Simulation summary

K2CrCl2Br2 (I4/mmm) | r²SCAN | volume 28.6 Å³/atom
WS2 (P-6m2), +0.75% biaxial strain in the (0001) plane | CHGNet 0.3.0+D3(BJ) (machine-learned potential) | volume 18.1 Å³/atom; vs measured: unstrained WS2 (R3m): volume = 17.74 Å³/atom (diffraction)
C2H4N2Se2 (P21/c), P = 2 GPa | PET-OMAD-S+D3(BJ) (machine-learned potential) | volume 10.9 Å³/atom
C10H10Br6IN2P (C2/m), P = 1 GPa | LDA | volume 13.6 Å³/atom
HfTe2I2 (P-1) | r2SCAN+D3(BJ) | volume 35.2 Å³/atom
Ni3PtBa2 (R-3m) | r2SCAN+SOC | volume 18.7 Å³/atom
CdAu2SiS2Se2 (C2) | r²SCAN | volume 23.8 Å³/atom
CoCdCsH6 (P312) | r²SCAN | volume 13.7 Å³/atom
W5Nb3 (Im-3m), biaxially strained by -3.6% in the (001) plane | r²SCAN | volume 15.9 Å³/atom
AgBaPSe4 (I-4) | SevenNet-0 (machine-learned potential) | volume 33.2 Å³/atom
CaLaZn (I4mm) | SevenNet-l3i5 (machine-learned potential) | volume 30.9 Å³/atom
Sn2Ga2AgLiSe8 (Imm2) | PET-OMAD-S (machine-learned potential) | volume 23.5 Å³/atom
Zr5HfC6 (C2/m), biaxially strained by +0.75% in the (100) plane | GGA-PBEsol | volume 12.7 Å³/atom
VHf2S6 (R-3), P = 3 GPa | r2SCAN+D3(BJ) (remark: doubtful: the run may have ended in a false, metastable or unconverged electronic or spin state) | volume 19.3 Å³/atom
HfSe3 (P21/m), biaxially strained by -3% in the (001) plane | rev-vdW-DF2 | volume 22.3 Å³/atom
Mg2Pb4Se5Te (P-3m1) | B3LYP | volume 28.8 Å³/atom
Fe4MnV5 (P4/mmm) | r²SCAN (remark: doubtful) | volume 12.9 Å³/atom
ZrNi2Cu3 (P6/mmm) | vdW-DF2 | volume 14.6 Å³/atom
Pb2TiCaO6 (F-43m) | OFR2 | volume 13.2 Å³/atom
HfSi5N8 (I-4), biaxially strained by +1% in the (001) plane | SCAN+rVV10 | volume 10.4 Å³/atom
C8H10N2O6 (P1), uniaxially strained by +1.2% along [100] | r2SCAN+D3(BJ) | volume 9.0 Å³/atom; vs measured: unstrained C8H10N2O6 (P1): volume = 9.63 Å³/atom (293 K, diffraction)
PbZn3S2Se2 (Pmm2) | GGA-PBEsol | volume 23.9 Å³/atom
Nd5Co2In4 (Pbam) | GGA-PBE | volume 25.5 Å³/atom
LiNbOsSn (F-43m) | GGA-PBEsol | volume 15.6 Å³/atom